Calculated properties

[r2SCAN meta-GGA] Pd4Au3Ag2In3 in P-3m1, pressure: 9 GPa: change in volume = -5.580 %
[DFT (PBE)] CdCu5O6 in P3m1, at 8 GPa (remark: doubtful): net magnetic moment = 0.07 μB/atom
[DFT (PBE)] MnRu4 in R-3m, using the MnFe4 cell parameters: density of states within about 0.2 eV of the Fermi level = 0.853 states/eV per atom
[rev-vdW-DF2] ZnSn2GeO4 in Cm, pressure: 8 GPa: mean electron effective mass = 0.59 m_e
[r2SCAN meta-GGA] ScTiCN in R3m (remark: doubtful: it includes the strain energy of another functional's geometry): formation energy = -1.49 eV/atom
[PET-MAD-S 1.6+D3(BJ) (machine-learned potential)] In4N3Cl3 in Cm, +1% biaxial strain in the (001) plane, other dimensions held: energy relative to the unstrained cell = 1.771 meV/atom, mean in-plane stress, positive in tension = 1.329 GPa
[DFT (PBE)] Sr2SnTiO6 in I4/m: formation energy = -2.68 eV/atom
[WC] CaNi2P2 in I4/mmm: density of states within about 0.2 eV of the Fermi level = 0.427 states/eV per atom
[r2SCAN meta-GGA] BiPb2TaO6 in C2/m: volume = 15.1 Å³/atom
[RPBE] Li2TaNbO6 in P4/m: volume = 11.8 Å³/atom
[GFN1-xTB (tight binding)] R8 Ge, -2.25% isotropic strain within the (11-20) plane: density of states within about 0.2 eV of the Fermi level = 0.096 states/eV per atom, energy relative to the unstrained cell = 8.110 meV/atom, mean in-plane stress, positive in tension = -2.611 GPa
[PET-OMAD-S (machine-learned potential)] InAl2P3 in P3m1: bulk modulus = 76 GPa
[WC] B2 NiMn in Pm-3m, applied [001]–[110] shear of +4.5%: net magnetic moment = 2.17 μB/atom
[revTPSS] Cu2InScO4 in P2/m (remark: doubtful: it includes the strain energy of another functional's geometry): formation energy = -1.66 eV/atom
[SevenNet-0 (machine-learned potential)] CoAl2 in Cmmm, at 15 GPa: volume = 11.7 Å³/atom
[PBE+U] Ag2VAsO6 in P-1: volume = 14.1 Å³/atom
[DFT (PBE)] Al4PAs3 in Cm: hole mass (harmonic mean over directions) = 0.257 m_e, shear modulus (Hill average) = 41.58 GPa, Young's modulus (Hill average) = 104.4 GPa, Poisson's ratio (Hill average) = 0.255, Vickers hardness (empirical estimate) = 6.279 GPa
[DFT (PBE)] Co2Ag2AlAs in P3m1 (remark: doubtful): net magnetic moment = 0.06 μB/atom
[r2SCAN meta-GGA] monoclinic BaBiO3 in C2/m (remark: doubtful: it includes the strain energy of another functional's geometry): formation energy = -2.03 eV/atom
[DFT (PBEsol)] MnS in Cmc21 (remark: doubtful): mean electron effective mass = 1.39 m_e
[DFT (PBEsol)] Ga4PBi2Sb in I-42m, uniaxial strain ∥ [001]: +1.5%: mean transverse strain = -0.473 %
[PBE+U] Pb5ZrV4O15 in Pmm2: lattice constant a = 3.895 Å, lattice constant b = 19.29 Å, lattice constant c = 4.898 Å
[mBJ] GeC5Si2 in Cm, uniaxial strain ∥ [100]: -2%: calculated smallest direct gap = 2.575 eV
[r²SCAN+D3(BJ)] TaHfSe4 in P-6m2: volume = 23.3 Å³/atom
[PBE+U] Ba2NiOsO6 in P-3m1: net magnetic moment = 0.40 μB/atom; vs experiment: saturation moment per atom 0.071 μB (powder, 5 K, SQUID isothermal magnetization)
[r2SCAN meta-GGA] MgHg4S5 in I-4, uniaxial strain ∥ [110]: +3%: energy relative to the unstrained cell = 2.499 meV/atom, uniaxial stress, positive in tension = 1.117 GPa
[HSE06@PBE] HfGeSi2O8 in Imm2, pressure: 10 GPa: calculated band gap = 4.94 eV
[PET-OMat-S (machine-learned potential)] LaAlTa2S8 in Cm, -1% isotropic strain within the (001) plane: energy relative to the unstrained cell = 1.495 meV/atom, mean in-plane stress, positive in tension = -0.994 GPa
[PET-OMAD-S (machine-learned potential)] HfTiN2 in P-6m2: volume = 10.3 Å³/atom
[SevenNet-0 (machine-learned potential)] LaBiGa2O6 in P4/mmm: shear modulus (Hill average) = 80.91 GPa, Young's modulus (Hill average) = 210.2 GPa, elastic constant C11 = 271.4 GPa, elastic constant C12 = 127.0 GPa, elastic constant C13 = 123.5 GPa, elastic constant C33 = 275.9 GPa
[DFT-LDA] ZrN in P63/mmc: shear modulus (Hill average) = 167.2 GPa, Young's modulus (Hill average) = 417.9 GPa, elastic constant C11 = 524.2 GPa, elastic constant C12 = 155.3 GPa, elastic constant C13 = 144.8 GPa, elastic constant C33 = 564.6 GPa; vs experiment: ZrN (cubic rocksalt, Fm-3m): shear modulus 157 GPa; ZrN (fcc, Fm-3m): Young's modulus 510 GPa
[rev-vdW-DF2] hexagonal BN (remark: doubtful): hole mass (harmonic mean over directions) = 0.948 m_e